Simulation summary

C₂TaTi (space group R-3m) / SevenNet-l3i5 (machine-learned potential) / volume per atom: 10.7 Å^3/atom
K6Si2O7 (space group P21/c) / DFT (PBE) / volume per atom: 17.8 Å^3/atom [experiment: volume = 17.05 Å³/atom (diffraction)]
ScAgI4 (space group P2/m) / DFT-LDA / volume per atom: 32.2 Å^3/atom
TiVP (space group Pnma) / DFT (PBE) / volume per atom: 13.6 Å^3/atom